Computed values

According to PET-OMat-S (machine-learned potential), Co$_{2}$Pd$_{3}$Ni$_{4}$ (C2/m) has a volume of 12 Å³/atom.
According to GAM, ordered SnS$_{0.2}$Te$_{0.8}$ (R$\bar{3}$m) has a volume of 34 Å³/atom.
At the rev-vdW-DF2 level, ordered BBr$_{1.5}$I$_{1.5}$ (Pm) (under 8 GPa pressure) shows a volume of 24 Å³/atom.
According to DFT (PBEsol), CaScAg$_{2}$Ge$_{2}$ (P$\bar{3}$m1) has a volume of 20 Å³/atom.
At the PET-OMat-S (machine-learned potential) level, LaLuAl$_{2}$O$_{6}$ (P$\bar{3}$m1) shows a volume of 13 Å³/atom.
According to DFT (r2SCAN), TaRhCoPt (Pmmm) (uniaxial strain ∥ [001]: -0.5%) has a volume of 14 Å³/atom.
At the r²SCAN+rVV10 level, Mn2Ir4GaAl (P4/mmm) shows a volume of 14 Å³/atom.
At the DFT (PBEsol) level, LuPo (R$\bar{3}$m) shows a volume of 29 Å³/atom. When LuPo (Fm-3m) is measured, the volume is 29.20 Å³/atom (diffraction).
According to PET-MAD-S 1.6 (machine-learned potential), BeMg$_{4}$Te$_{5}$ (I$\bar{4}$) has a volume of 31 Å³/atom.
According to DFT (PBEsol), NiIrCu6 (P4/mmm) has a volume of 12 Å³/atom.
According to DFT (PBEsol), Ta2W5 (C2/m) (+2% biaxial strain in the (001) plane) has a volume of 17 Å³/atom.
At the revPBE0 level, BaSb (P6$_{3}$/mmc) shows a volume of 43 Å³/atom.
According to DFT (r2SCAN), Sc$_{4}$GeSe$_{3}$ (P2/c) has a volume of 21 Å³/atom.
At the PET-OMat-S (machine-learned potential) level, FeCoPt5 (R3m) shows a volume of 15 Å³/atom.
At the HISS level, Pd$_{2}$SbTe$_{3}$ (P$\bar{3}$m1) shows a volume of 24 Å³/atom.
At the SevenNet-l3i5 (machine-learned potential) level, TaNbPt (P4/nmm) shows a volume of 18 Å³/atom.
At the rev-vdW-DF2 level, TiZrSnS$_{6}$ (R$\bar{3}$) (R$\bar{3}$ ordering, 0% unlike pairs) shows a volume of 22 Å³/atom.
At the PET-OMat-S (machine-learned potential) level, La3LuCo4Sn2 (Amm2) shows a volume of 22 Å³/atom.
According to DFT (PBEsol), AlB$_{2}$N$_{2}$P (P3m1) has a volume of 9 Å³/atom.
According to PET-OMat-S (machine-learned potential), CeFe2Zn3 (P6/mmm) has a volume of 16 Å³/atom.
At the hybrid DFT (HSE06) level, LiAlO$_{2}$ (I$\bar{4}$2d) (ordered, space group I$\bar{4}$) shows a volume of 10 Å³/atom. In the lab, LiAlO2 (P41212) shows a volume of 10.52 Å³/atom (diffraction).
According to r²SCAN+rVV10, GeSiC (P-3m1) (-2.4% biaxial strain in the (0001) plane) has a volume of 14 Å³/atom.
According to DFT (PBEsol), bixbyite Y$_{2}$O$_{3}$ has a volume of 15 Å³/atom. Experiment gives Y2O3 (Ia-3) a volume of 14.91 Å³/atom (diffraction).
According to PET-OMat-S (machine-learned potential), FeIr$_{9}$Cu$_{2}$ (P4/mmm) has a volume of 14 Å³/atom.
According to SevenNet-0 (machine-learned potential), MgMnRu$_{2}$ (R$\bar{3}$m) (+3% (0001) biaxial strain) has a volume of 14 Å³/atom.
At the MACE-MPA-0 (machine-learned potential) level, Nb2Ru (P-3m1) shows a volume of 17 Å³/atom.
According to r²SCAN+rVV10, CI$_{2}$Se$_{4}$ (Pna2$_{1}$) (under 6 GPa pressure) has a volume of 24 Å³/atom.
At the DFT (r2SCAN) level, Hf$_{4}$TaN$_{4}$ (I4/m) shows a volume of 12 Å³/atom.
At the PBEsol+D3 level, Cd$_{2}$BiSbO$_{6}$ (R$\bar{3}$) shows a volume of 14 Å³/atom.
At the hybrid DFT (HSE06) level, PbGeSi4N8 (I-4) shows a volume of 11 Å³/atom.
According to SevenNet-0 (machine-learned potential), MgZrIrIn (F$\bar{4}$3m) has a volume of 19 Å³/atom.
According to DFT (r2SCAN), Y$_{4}$C$_{3}$ (I$\bar{4}$3d) (under 3 GPa pressure) has a volume of 17 Å³/atom.